Q: What does r2SCAN+rVV10 give for Ba$_2$BiInSe$_5$ [No. 36]?
A: The cohesion energy is 4.03 eV atom⁻¹.

Q: What does optB86b-vdW give for Rb$_3$Sb$_2$Br$_9$ [No. 164]?
A: The calculated band-gap energy is 1.8 eV.
When Rb3Sb2Br9 (P-3m1) is measured, the optical gap is 2.48 eV.

Q: What does AM05 give for GdAg$_2$ [No. 139] (remark: in its own antiferromagnetic order)?
A: The net spin moment is 0.0 μB/atom.

Q: What does optB88-vdW give for c-trizirconium tetranitride [No. 220]?
A: The cell parameter a is 6.781 Å.
In experiments on Zr3N4 (I-43d), a = 6.74 Å (powder).

Q: What does LDA give for α-niobium hemicarbide [No. 62]?
A: The heat of formation is -0.5 eV atom⁻¹.
In experiments on Nb2C (Co2N type), the formation enthalpy is -44.5 kcal/mol (298 K).

Task: estimate the optB86b-vdW result for beta-germanium disulphide [No. 14].
Answer: atomic volume 26 Å³ per atom
In experiments on it, the volume is 25.78 Å³/atom (diffraction).

Q: What does vdW-DF3-opt2 give for niobium(V) iodide (NbI$_5$) [No. 2]?
A: The heat of formation is -0.4 eV atom⁻¹.
As measured, NbI5 (phase not stated) has a formation enthalpy of -268.6 kJ/mol (298 K).

Q: What does optB86b-vdW give for LaAu [Pnma]?
A: The atomic volume is 27 Å³ per atom.